First-principles data

| Formula | Space group | System | Method | Remark | Result | observed |
|---|---|---|---|---|---|---|
| rhombohedral Ga6AlAsSb6 | R3m | pressure: 4 GPa | r²SCAN | - | density of states within about 0.4 eV of the Fermi level 0.038 states/eV per atom | - |
| orthorhombic MgY5Mn3Ni3 | Imm2 | - | PBEsol | - | density of states within about 0.4 eV of the Fermi level 1.211 states/eV per atom; spin polarisation near the Fermi level -49.70 %; largest spin moment on one atom 3.490 μB | - |
| HfZr2NbS8 | C222 | - | LDA | - | density of states within about 0.4 eV of the Fermi level 0.373 states/eV per atom | - |
| C4N5Se3 | P-1 | at 4.5 GPa | optB88-vdW | - | density of states within about 0.4 eV of the Fermi level 0.155 states/eV per atom | - |
| AlB2-type CrB2 | P6/mmm | +1% uniaxial strain along [0001] | rVV10 | - | density of states within about 0.4 eV of the Fermi level 0.716 states/eV per atom; largest spin moment on one atom 1.387 μB; energy relative to the unstrained cell 0.786 meV/atom; uniaxial stress, positive in tension 3.183 GPa | CrB2 (P6/mmm): ordered moment 0.5 μB (for Cr, in a cycloidal order, by neutron scattering, on a very thin sample) |
| orthorhombic ordered Ba0.5Ca0.5ZnSn | Imm2 | pressure: 1 GPa | PBEsol | - | density of states within about 0.4 eV of the Fermi level 0.316 states/eV per atom | - |
| orthorhombic LaCo2P | Cmmm | without spin polarization | optB88-vdW | - | density of states within about 0.4 eV of the Fermi level 0.820 states/eV per atom | - |
| tetragonal ordered Mg0.5Cd0.5Zn2Rh4Sn | I4/mmm | fixed MgCdRh8Zn4Ge2 cell | LDA | - | density of states within about 0.4 eV of the Fermi level 0.340 states/eV per atom | - |
| orthorhombic ordered CaNbSn0.5Ge0.5 | Cmcm | ε_[010] = +1%, uniaxial | SCAN+rVV10 | - | density of states within about 0.4 eV of the Fermi level 0.596 states/eV per atom | - |
| monoclinic Ag2HgGeO4 | C2 | - | vdW-DF-cx | - | density of states within about 0.4 eV of the Fermi level 0.273 states/eV per atom | - |
| orthorhombic Mn3Sn2 | Pnma | -2.25% (001) biaxial strain | PBEsol | - | density of states within about 0.4 eV of the Fermi level 0.974 states/eV per atom; spin polarisation near the Fermi level -0.04 %; largest spin moment on one atom 2.273 μB; energy relative to the unstrained cell 12.97 meV/atom; mean in-plane stress, positive in tension -6.024 GPa | unstrained Mn3Sn2 (Pnma): ordered moment 2.3 μB (powder, for Mn, neutron diffraction at low temperature) |
| orthorhombic MoReS2Te2 | Imm2 | +1.6% (001) biaxial strain | PBEsol | - | density of states within about 0.4 eV of the Fermi level 0.432 states/eV per atom; energy relative to the unstrained cell 2.859 meV/atom; mean in-plane stress, positive in tension 1.011 GPa | - |
| cubic HfCoPdIn | P-43m | - | r²SCAN | doubtful | density of states within about 0.4 eV of the Fermi level 0.357 states/eV per atom; largest spin moment on one atom 1.545 μB | - |
| Mg2Ta3O8 | C2/m | - | vdW-DF2 | doubtful: a missing or small moment may come from starting with too little spin, or none | density of states within about 0.4 eV of the Fermi level 0.260 states/eV per atom | - |
| tetragonal Mg4Ga2N | I4_1/amd | - | r²SCAN | - | density of states within about 0.4 eV of the Fermi level 0.140 states/eV per atom | - |
| tetragonal Ti2Co8Zn3InGa2 | I4/mmm | - | mBEEF | - | density of states within about 0.4 eV of the Fermi level 0.368 states/eV per atom | - |
| orthorhombic Mg6RhPt5 | Cmmm | ε_[010] = -4.5%, uniaxial | r²SCAN | - | density of states within about 0.4 eV of the Fermi level 0.256 states/eV per atom; energy relative to the unstrained cell 7.968 meV/atom; uniaxial stress, positive in tension -3.511 GPa | - |
| tetragonal La2Sc3Ga2N7 | I4mm | - | PBEsol | - | density of states within about 0.4 eV of the Fermi level 0.245 states/eV per atom | - |
| tetragonal CrPd9Au2 | I4/mmm | I4/mmm-ordered, unlike-pair fraction 56% | r²SCAN | - | density of states within about 0.4 eV of the Fermi level 1.183 states/eV per atom; spin polarisation near the Fermi level 21.95 % | - |
| monoclinic TaNb5C3S6 | Cm | - | BEEF-vdW | - | density of states within about 0.4 eV of the Fermi level 0.296 states/eV per atom | - |
| monoclinic Sr2Mg2ZnAu3Ga4 | Cm | - | r2SCAN+rVV10 | doubtful | density of states within about 0.4 eV of the Fermi level 0.321 states/eV per atom | - |
| trigonal GeSn11 | P31m | sheared by +4.5% between the [0001] and [1-100] axes | PBEsol | - | density of states within about 0.4 eV of the Fermi level 0.105 states/eV per atom; energy relative to the unstrained cell 3.913 meV/atom; shear stress 0.828 GPa | - |
| In7Zn5 | Pmm2 | on the lattice of In7Sn5 | r²SCAN | doubtful | density of states within about 0.4 eV of the Fermi level 0.429 states/eV per atom | - |
| monoclinic Sc6SiTe4S | C2/m | - | PBEsol | - | density of states within about 0.4 eV of the Fermi level 0.527 states/eV per atom; shear modulus (Hill average) 41.65 GPa; Young's modulus (Hill average) 104.8 GPa; Poisson's ratio (Hill average) 0.257; longitudinal speed of sound in a polycrystal 4.966 km/s; transverse speed of sound in a polycrystal 2.839 km/s | - |